Simulation summary

DFT-PBEsol run on MoSb2 [Pnnm] finished: calculated density = 8.182 g cm⁻³, mean nearest-neighbor separation = 2.693 Å, lattice parameter along the a axis = 6.300 Å, lattice parameter b = 6.876 Å, length of lattice vector c = 3.181 Å, mean Mo-site bond distance (CN = 6) = 2.710 Å
DFT-PBE run on In₂La₂LiZn [P-6m2] finished: calculated density = 6.076 g cm⁻³, mean nearest-neighbor separation = 3.040 Å, lattice parameter along the a axis = 4.946 Å, length of lattice vector c = 7.480 Å, mean La-site bond distance (CN = 14) = 3.460 Å
DFT-PBEsol run on NbSe₈TiV₂ [Cmm2] finished: calculated density = 5.721 g cm⁻³, mean nearest-neighbor separation = 2.439 Å, lattice parameter along the a axis = 8.612 Å, lattice parameter b = 8.663 Å, length of lattice vector c = 6.804 Å, mean Se-site bond distance (CN = 3) = 2.488 Å
DFT-PBE run on Cu2NBr [P-4m2] finished: calculated density = 5.482 g cm⁻³, mean nearest-neighbor separation = 2.108 Å, lattice parameter along the a axis = 3.331 Å, length of lattice vector c = 6.033 Å, mean Br-site bond distance (CN = 4) = 2.628 Å
DFT-PBEsol run on N₈Si₃Zr₃ [Pm] finished: calculated density = 4.191 g cm⁻³, mean nearest-neighbor separation = 1.825 Å, lattice parameter along the a axis = 7.906 Å, lattice parameter b = 3.154 Å, length of lattice vector c = 8.329 Å, ∠(a, c) of the conventional cell = 116.3 deg
DFT-PBEsol run on AlO₇ScSi₂ [C2] finished: calculated density = 3.465 g cm⁻³, mean nearest-neighbor separation = 1.696 Å, lattice parameter along the a axis = 6.275 Å, lattice parameter b = 8.148 Å, length of lattice vector c = 4.600 Å, ∠(a, c) of the conventional cell = 101.9 deg
DFT-PBEsol run on double perovskite Ba₂CoO₆W finished: calculated density = 7.895 g cm⁻³, mean nearest-neighbor separation = 2.131 Å, lattice parameter along the a axis = 8.021 Å, mean Co-site bond distance (CN = 6) = 2.073 Å [lab value: a = 8.108 Å (diffraction)]
DFT-PBEsol run on Au₂CoIn [P3m1] finished: calculated density = 14.27 g cm⁻³, mean nearest-neighbor separation = 2.698 Å, lattice parameter along the a axis = 2.959 Å, length of lattice vector c = 8.711 Å, mean Co-site bond distance (CN = 12) = 2.795 Å
DFT-PBEsol run on SiSn [Fm-3m] finished: calculated density = 5.609 g cm⁻³, mean nearest-neighbor separation = 2.791 Å, lattice parameter along the a axis = 5.581 Å, shortest Sn nearest-neighbor distance = 2.791 Å
DFT-PBE run on Cl₃Cs₂I₃Sr₂ [P-4m2] finished: calculated density = 3.336 g cm⁻³, mean nearest-neighbor separation = 3.234 Å, lattice parameter along the a axis = 6.129 Å, length of lattice vector c = 12.29 Å, mean Sr-site bond distance (CN = 6) = 3.080 Å
DFT-PBE run on Ag₂I₃ [R-3c] finished: calculated density = 6.014 g cm⁻³, mean nearest-neighbor separation = 2.983 Å, lattice parameter along the a axis = 7.486 Å, length of lattice vector c = 20.36 Å, mean I-site bond distance (CN = 4) = 3.001 Å
DFT-PBE run on cubic CNb finished: calculated density = 7.738 g cm⁻³, mean nearest-neighbor separation = 2.241 Å, lattice parameter along the a axis = 4.482 Å, mean C-site bond distance (CN = 6) = 2.241 Å [lab value: density 7.78 g/cm³ (B1 (rock salt)), a = 4.461 Å (γ, fcc (rock-salt))]
DFT (LDA) run on ZrMoN2 [P-3m1] finished: calculated density = 8.466 g cm⁻³, mean nearest-neighbor separation = 2.186 Å, lattice parameter along the a axis = 2.910 Å, length of lattice vector c = 5.757 Å
DFT-r2SCAN run on SSeSn₃Te [P3m1] finished: calculated density = 5.803 g cm⁻³, mean nearest-neighbor separation = 2.906 Å, lattice parameter along the a axis = 4.275 Å, length of lattice vector c = 10.75 Å, mean Sn-site bond distance (CN = 6) = 3.060 Å
DFT-PBEsol run on fcc Sn (remark: doubtful) finished: calculated density = 7.409 g cm⁻³ [lab value: Sn (phase not stated): density 7.3 g/cm³ (293 K, higher of two allotrope values)]
DFT-PBE run on Ba₂NbO₆Ru [P4/mmm] finished: calculated density = 6.836 g cm⁻³, mean nearest-neighbor separation = 2.180 Å, lattice parameter along the a axis = 4.110 Å, length of lattice vector c = 8.118 Å, mean Ba-site bond distance (CN = 12) = 2.897 Å